Computed values

When Ta₆CN₂ (P-31m) is calculated with DFT-PBEsol, the density of states within about 0.2 eV of the Fermi energy is 0.318 states/eV per atom, the polycrystalline shear modulus in the Voigt-Reuss-Hill approximation is 145.5 GPa, the Hill-averaged Young's modulus is 375.4 GPa, the elastic tensor component C11 is 477.0 GPa, the elastic tensor component C12 is 202.1 GPa and the elastic tensor component C13 is 206.1 GPa.

When Bi₂Se₂BrCl (Pm) is calculated with DD-PBE0, the theoretical energy band gap is 1.88 eV.

We ran AM05 on AlB2As3 (I-4m2) (at 5 GPa) and found that its theoretical energy band gap is 0.65 eV.

When MgZnO2 (P4/mmm) (+1% uniaxial strain along [110]) is calculated with SCAN+rVV10, the mean atomic volume is 9.5 Å³/atom.

When Zn₃Cd₃S₂Te₄ (P3m1) (+3.38% shear strain between [1-100] and [0001]) is calculated with DFT-HSE06, the average nearest-neighbor distance is 2.588 angstrom, the shortest Cd–X distance (X in the first shell) is 2.533 angstrom and the distance from cadmium to the furthest atom in its first coordination sphere is 2.840 angstrom.

We ran PET-MAD-S 1.6 (machine-learned potential) on HfZr3Ru4Sb4 (P-43m) and found that its compression modulus is 118 GPa.

When NaScTe₂ (P-3m1) is calculated with DFT-PBEsol (remark: doubtful), the one-third of the trace of the high-frequency dielectric tensor is 10.05, the κ_l,avg (300 K) is 2.889 W/(m·K), the κ_ph(300 K) perpendicular to the c axis is 3.556 W/(m·K), the direction-averaged lattice contribution to the thermal conductivity at 300 K with every element isotopically pure is 2.939 W/(m·K) and the polarization-averaged long-wavelength refractive index is 3.170.

When CsMg4PAs2 (P4/mmm) (+2% biaxial strain in the (100) plane, other dimensions held) is calculated with r²SCAN+SOC, the E(ε) − E(0) is 4.822 meV per atom and the avg. in-plane stress (+ = tension) is 1.400 GPa.

We ran DFT-HSE06 on VNb3C2N2 (P4/mmm) and found that its ΔH_f is -0.81 eV/atom.

We ran PBEsol+D3 on ordered Cs₁.₅Na₁.₅P (R-3m) and found that its mean atomic volume is 35.9 Å³/atom.

When AgPd₂Sc (P4/mmm) is calculated with HISS, the compression modulus is 135 GPa.

We ran DFT-r2SCAN on Bi₂Ba₂O₂S₃ (C2/m) (-0.75% biaxial strain in the (100) plane) and found that its distance from oxygen to the furthest atom in its first coordination sphere is 2.065 angstrom and its perpendicular strain ε_⊥ along the (100) normal is 0.533 %.

When In4GaAs4Sb (I-4m2) (+0.75% biaxial strain in the (001) plane) is calculated with DFT-r2SCAN, the frequency of the lowest Γ-point optical mode (negative values denote imaginary frequencies) is 37.83 1/cm.

We ran r²SCANh on double perovskite InLiK₂F₆ and found that its theoretical energy band gap is 7.57 eV.

When BiHgCsF₆ (P3) is calculated with DD-RSH-CAM, the theoretical energy band gap is 6.19 eV.

We ran DFT (LDA) on tetragonal Heusler FeRh₂Sb and found that its magnetization M is 0.81 Bohr magnetons per atom. As measured, FeRh2Sb (phase not stated) has a saturation moment per atom of 0.7 μB (77 K, in 7 kOe).

We ran DFT-r2SCAN on Sc3GaAl2N6 (P-3m1) and found that its compression modulus is 233 GPa.

We ran DFT-r2SCAN on CdLiSBr (P3m1) and found that its mean atomic volume is 25.5 Å³/atom.

When fergusonite NbLuO₄ is calculated with DFT-HSE06, the theoretical energy band gap is 5.30 eV.

When AlWTi (Fmm2) is calculated with DFT-PBEsol, the bulk resistivity at room temperature is 55.9 micro-ohm cm.

When SnZn₂Pt₂ (P-3m1) is calculated with DFT-PBEsol, the compression modulus is 141 GPa.

When SOCl2 (P21/m) (at 1 GPa) is calculated with HSE06+D3(BJ), the theoretical minimum direct energy gap is 4.884 eV.

We ran DFT-PBEsol on Pr₂LiO₃H (Immm) and found that its magnetization M is 0.57 Bohr magnetons per atom.

We ran evGW0@PBEsol on PbCaF₆ (Fm-3m) and found that its theoretical minimum direct energy gap is 7.782 eV.

We ran SevenNet-0 (machine-learned potential) on PdCoSrBaN (Imma) (remark: doubtful: the cell and its end members may not have kept one structure) and found that its enthalpy of mixing ΔH_mix from the P4/mmm end members Sr₂CoPdN and Ba₂CoPdN is 9.291 meV per atom.

We ran DFT-PBEsol on SrH₄O₂Cl₂ (C2/m) (remark: doubtful) and found that its mean atomic volume is 17.1 Å³/atom. As measured, SrH4O2Cl2 (C2/c) has a volume of 13.23 Å³/atom (2 K, diffraction).

We ran PET-OMAD-S (machine-learned potential) on SbInTe₂ (R-3m) (remark: without LO-TO splitting) and found that its highest optical phonon frequency at Γ is 128 1/cm.

We ran DFT-HSE06 on TaPt2 (Cmcm) (-1.5% uniaxial strain along [100]) and found that its frequency of the lowest Γ-point optical mode (negative values denote imaginary frequencies) is 50.57 1/cm.

We ran MACE-MPA-0 (machine-learned potential) on AlCoCaSi₂ (I-4m2) and found that its polycrystalline shear modulus in the Voigt-Reuss-Hill approximation is 60.94 GPa, its Hill-averaged Young's modulus is 154.3 GPa, its elastic tensor component C11 is 165.6 GPa, its elastic tensor component C12 is 62.10 GPa, its elastic tensor component C13 is 83.53 GPa and its elastic tensor component C33 is 215.4 GPa.

We ran HISS on Ru₃Ta₂Sc (P4/mmm) and found that its mean atomic volume is 15.7 Å³/atom.

We ran DFT-HSE06 on NaSbO₂ (C2/c) and found that its cell length a is 7.484 angstrom, its cell length b is 7.949 angstrom, its c is 5.512 angstrom, its calculated density is 4.577 g cm⁻³, its average nearest-neighbor distance is 2.056 angstrom and its lattice parameter β (conventional cell) is 128.5 degrees.

We ran PET-MAD-S 1.6+D3(BJ) (machine-learned potential) on Bi₂Te₂O₇ (C2/m) (-1% uniaxial strain along [100]) and found that its mean atomic volume is 16.1 Å³/atom.